DFT results

At the DFT (LDA) level, willemite-II silicon nitride (I-43d, #220) (uniaxially strained by +0.8% along [001]) shows a calculated Eg^dir of 4.050 eV. Measurements on unstrained Si3N4 (Fd-3m) find a band gap of 5.05 eV.

According to DFT-PBEsol, Mg4H7F (Amm2, #38) (uniaxially strained by -1% along [010]) has a calculated Eg^dir of 4.542 eV.

At the DFT-HSE06 level, gallium phosphide shows a calculated Eg^dir of 2.375 eV. As measured, it has a smallest direct gap of 2.9 eV (0 K).

At the HSEsol level, HfZrS2Se2 (C2, #5) shows a calculated Eg^dir of 2.725 eV.

At the HSE06@PBE level, cotunnite strontium fluoride shows a calculated Eg^dir of 9.086 eV.

According to DFT-PBEsol, TiZrO4 (P-4m2) has a calculated Eg^dir of 2.388 eV. In experiments on TiZrO4 (alloy, Pbcn), the band gap is 3.65 eV (diffuse reflectance at room temperature).

At the HSEsol level, zinc sulphide (P63mc, #186) (at a pressure of 12 GPa) shows a calculated Eg^dir of 3.942 eV. In the lab, ZnS (4H, P63mc) at ambient pressure shows a band gap of 3.85 eV.

According to GW (G₀W₀@PBE), thallium tantalum selenide (I-43m, #217) has a calculated Eg^dir of 2.954 eV.